Simulation summary

formula, symmetry, case, functional, calculated smallest direct gap [eV], expt.
trigonal Zn2MgO3, P3m1, -1.2% uniaxial strain along [11-20], hybrid DFT (HSE06), 2.783, "Zn2MgO3 (alloy, P63mc): band gap 3.99 eV (film, optical transmission)"
C5H5N3O, P-1, -, HSE06+D3, 3.929, -